Computed values

Formula; Symmetry; System; Theory; Remark; Result; experimental value
Au2InSn; R3m; (11-20) surface, 4.0 Å film; LDA; -; E_vac − EF 4.45 eV; -
CuRbCs4Sb2; R-3m; neutral Cu-on-Sb antisite defect, 32-site supercell, all Δμ = 0 relative to the elemental phases; r²SCAN; -; ΔEf 4.03 eV; -
indium monoantimonide (InSb); -; -; GGA-PBEsol; -; "shear modulus (VRH average) 19.81 GPa; VRH Young's modulus 51.44 GPa; second-order elastic constant C11 60.28 GPa; second-order elastic constant C12 33.75 GPa; second-order elastic constant C44 25.91 GPa; Poisson's ratio νH in the Hill approximation 0.299"; shear modulus = 22.1 GPa (isotropic average of measured elastic constants), Young's modulus = 61.9 GPa (zincblende, isotropic polycrystal average), C11 = 67.2 GPa (ZnS type, single crystal, adiabatic), C12 = 36.5 GPa (single crystal, 298 K, adiabatic), C44 = 31.11 GPa (298 K), Poisson's ratio = 0.298 (isotropic average of measured elastic constants)
InZn2Y8; C2/m; (010) face, 7.7 Å slab; HSE; -; near-Fermi-level density of states (DOS, window half-width ≈ 0.2 eV) 0.981 states/eV per atom; -
In3Te4; R-3m; substitutional Sc impurity at the In site (site 1 of 2), with 16.7% scandium; LDA; -; near-Fermi-level density of states (DOS, window half-width ≈ 0.4 eV) 0.344 states/eV per atom; -
Ga6PAs5; C2; (100) surface, 6.0 Å film; PBEsol+D3(BJ); doubtful: it includes the strain energy of another functional's geometry; E_surf 1.01 J m⁻²; -
InPd4Sc2Y; R-3m; substitutional La impurity at the Y site, 1 of 4 replaced; GGA-PBEsol; -; near-Fermi-level density of states (DOS, window half-width ≈ 0.4 eV) 0.596 states/eV per atom; -
AlW4Nb5; P4/mmm; -; optPBE-vdW; -; near-Fermi-level density of states (DOS, window half-width ≈ 0.4 eV) 0.646 states/eV per atom; -
Mo3W2Nb; Cmmm; (010) face, 4.7 Å slab; r²SCAN+D3(BJ)-ATM; -; E_surf 4.45 J m⁻²; -
KPbP; P63mc; neutral Pb vacancy, 24-atom cell; r²SCAN; -; "average outward breathing displacement of the defect's nearest neighbours 0.012 Å; maximum atomic displacement in the host lattice 0.114 Å"; -
cadmium(II) selenide (CdSe); P4_2/mnm; (001) face, 4.3 Å slab; HSEsol; -; computed energy gap 3.18 eV; bulk CdSe (α, P63mc): band gap = 1.74 eV (298 K)
MnTlLi2Br6; P-1; neutral Br vacancy (site 2 of 3), 30-atom simulation cell; B1WC; -; "computed largest Eg near the Fermi energy 2.158 eV; computed energy gap between occupied and unoccupied states 0.000 eV; total spin magnetic moment of the cell 13 Bohr magnetons; largest atomic spin magnetic moment 4.256 Bohr magnetons"; -
AuPd8Fe2; C2/m; (100) face, 13.2 Å slab; HSE; doubtful: it includes the strain energy of another functional's geometry; E_surf 1.71 J m⁻²; -
Pb4S3Te; Cm; neutral S vacancy (6-fold site), 32-atom simulation cell; BEEF-vdW; -; "computed largest Eg near the Fermi energy 0.280 eV; computed energy gap between occupied and unoccupied states 0.280 eV"; -
Rb2CuTaSe4; Fddd; (010) surface, 17.3 Å film; HSE; -; computed energy gap 2.24 eV; -
Ni2IrHfGe2; P4mm; -; r²SCAN+rVV10; -; average volume per atom 14.1 A^3/atom; -